tetragonal CrPt4Ni3 in I4/mmm
functional: LDA
density of states within about 0.2 eV of the Fermi level: 1.507 states/eV per atom
spin polarisation near the Fermi level: 5.91 %
shear modulus (Hill average): 117.3 GPa
Young's modulus (Hill average): 308.1 GPa
elastic constant C11: 398.6 GPa
elastic constant C12: 238.7 GPa

Sb2Te3 in R-3c, -2% uniaxial strain along [1-100]
functional: PBEsol
energy relative to the unstrained cell: -1.874 meV/atom
uniaxial stress, positive in tension: 0.233 GPa

tetragonal CaPdCl4 in I4/mcm
functional: r²SCAN
electron effective mass: 0.70 m_e

hexagonal gallium sesquitelluride in P61
functional: HSE06
volume: 32.2 Å³/atom

rhombohedral NaLuTe2 in R-3m
functional: HSE06
volume: 30.8 Å³/atom

monoclinic RbLiCuAs in P21/m
functional: r²SCAN
hole mass (harmonic mean over directions): 0.300 m_e

tetragonal Co4Pd4PtRu4 in I4/m, on the lattice of Co4Pd4PtNi4
functional: PBEsol
density of states within about 0.4 eV of the Fermi level: 1.235 states/eV per atom
spin polarisation near the Fermi level: -20.25 %
largest spin moment on one atom: 1.275 μB

AlB2-type chromium diboride
functional: HSE06
density of states within about 0.2 eV of the Fermi level: 0.172 states/eV per atom
spin polarisation near the Fermi level: 9.31 %
largest spin moment on one atom: 2.457 μB
measured: ordered moment = 0.5 μB (hexagonal C32 (AlB2-type), single crystal, for Cr, neutron scattering)

triclinic Ge4RuP4 in P1, -2.25% uniaxial strain along [100], other dimensions held
functional: MVS
hole mass (harmonic mean over directions): 0.992 m_e

trigonal Mo2W2S7Te in P3m1
functional: OFR2
hole mass (harmonic mean over directions): 1.207 m_e

monoclinic AgCu4NiBi2 in Pm
functional: PBEsol
density of states within about 0.2 eV of the Fermi level: 0.400 states/eV per atom

tetragonal Pb4HgSe5 in I4/mmm
functional: PBEsol
volume: 27.4 Å³/atom